First-principles data

TiWO5 [Amm2] by PET-OMAD-S (machine-learned potential) -> volume 12.9 Å^3/atom
corundum-type Ti$_2$O$_3$ [R-3c], +1% biaxial strain in the (10-10) plane by MACE-MPA-0 (machine-learned potential) -> volume 10.6 Å^3/atom; vs measured: unstrained Ti2O3 (R-3c): volume 10.44 Å³/atom (diffraction)
Mn9Pd2Pb [Imm2] by DFT (PBE) -> volume 14.3 Å^3/atom
InAlN$_2$ [R3m], -1.6% uniaxial strain along [0001] by PET-OMAD-S (machine-learned potential) -> volume 12.8 Å^3/atom